Simulation summary

| compound | space group | case | method | remark | result | measured |
|---|---|---|---|---|---|---|
| K2MgSe2 | Ibam | - | r2SCAN+rVV10 | - | elastic shear modulus 10 GPa; tensile modulus 27 GPa | - |
| Ba3Sn5 | Cmcm | - | GGA-PBEsol | - | E_form -0.7 eV/atom | - |
| Cu2MoO4 | Fddd, No. 70 | - | derived from HSE06, and from the study of self-trapping (r2SCAN, with the carrier's self-interaction removed), with any spin-orbit correction | - | computed energy gap, corrected for any spin-orbit coupling, minus the depth of the self-trapped electron state below the CBM 1.78 eV | - |
| monoclinic barium bismuth oxide | C2/m, No. 12 | - | r²SCAN | - | calculated density 7.90 g/cc; energy relative to competing phases -21 meV per atom; crystal binding energy relative to isolated atoms 4.56 eV/atom | BaBiO3 (orthorhombic): density 7.88 g/cm³ |
| Zr5Sn3N | P63/mcm, No. 193 | - | r²SCAN | - | atomic volume 20 Å³ per atom | - |
| K2NiF4-type SRO214 | - | - | GGA-PBEsol | - | elastic shear modulus 68 GPa; tensile modulus 178 GPa | shear modulus 66.8 GPa (a Voigt average, at room temperature, from the elastic constants, on a single crystal) |
| Y2Ir | Pnma, No. 62 | - | r²SCAN | - | atomic volume 24 Å³ per atom | - |
| Fe17Ni12 | I-43m, No. 217 | - | r²SCAN | - | calculated density 8.23 g/cc; energy relative to competing phases 78 meV per atom; crystal binding energy relative to isolated atoms 4.67 eV/atom; N(E_F) 0.72 per eV per atom | - |
| LaRu3B2 | P6/mmm, No. 191 | (10-10) surface | r²SCAN | on (10−10), next to La and Ru | energy of dissociatively adsorbed H2O with adjacent fragments, using the r²SCAN functional -2.35 eV | - |
| β-lanthanum scandium borate | R32, No. 155 | (10-11) surface | HSE06, as a correction to r2SCAN | - | electron affinity χ calculated with HSE06 1.31 eV; HSE06-calculated ionization energy (IE) 7.69 eV | - |
| CaCoO2 | Cmcm | - | r²SCAN | - | calculated density 4.42 g/cc; energy relative to competing phases 166 meV per atom; crystal binding energy relative to isolated atoms 5.16 eV/atom | - |
| Y6AgS4 | C2/m, No. 12 | - | r²SCAN | - | magnetic moment per atom 0.0 μ_B/atom | - |
| La2Cu9In3 | Pnnm, No. 58 | (0 1 0) surface | r²SCAN | - | vacuum work function 3.2 eV | - |
| Cu2BeSnTe4 | I-4 | - | HSEsol | - | E_form -0.3 eV/atom | - |
| aluminum orthotantalate (AlTaO4) | Pbcn, No. 60 | Ru interstitial defect | the study of a defect (r2SCAN, against HSE06's band edges, with one trapped carrier's self-interaction removed) | - | defect formation energy at mid-gap under the most favorable growth conditions 1.95 eV; formation energy of the interstitial with the Fermi level at midgap, referenced to the pure element 1.95 eV | - |
| TiNb2B4 | Immm | (112) surface | r²SCAN | - | vacuum work function 4.2 eV | - |
| LiBeP | P4/nmm, No. 129 | - | r²SCAN | - | calculated density 1.99 g/cc; energy relative to competing phases -127 meV per atom; crystal binding energy relative to isolated atoms 3.59 eV/atom | density 1.98 g/cm³ (anti-PbFCl type) |
| Ba7SnNb16O48 | Fmm2, No. 42 | - | r2SCANh | - | computed E_gap 2.8 eV | - |
| C15 Laves phase BaPt2 | - | - | r2SCAN+rVV10 | - | atomic volume 21 Å³ per atom | - |
| NaCSO3F3 | R-3, No. 148 | - | HSE | - | computed minimum vertical gap between the valence and conduction bands 8.69 eV | - |
| Y6Bi17PdO36 | P1, No. 1 | - | r²SCAN | - | atomic volume 17 Å³ per atom | - |
| zinc blende cadmium(II) selenide | F-43m, No. 216 | (1 1 0) surface | r2SCAN+rVV10 | - | semilocal ionisation potential IP = E_vac − E_V 5.97 eV; electron affinity (semilocal DFT) 4.95 eV | CdSe (P63mc): electron affinity 4.95 eV (approximate value); CdSe (wurtzite, P63mc): ionisation energy 6.62 eV ((110) face, photothreshold) |
| Fe5O7 | Cm, No. 8 | (0 1 0) surface | r2SCAN+U | with the H2O split | E_ads(H2O) on a metal or metalloid ion -1.82 eV; E_ads(CO) − E_ads(H2O) on a metal or metalloid ion 1.22 eV | - |
| CuPt15Se16 | Fmmm | - | r²SCAN | - | calculated density 10.20 g/cc; energy relative to competing phases 33 meV per atom; crystal binding energy relative to isolated atoms 4.41 eV/atom | - |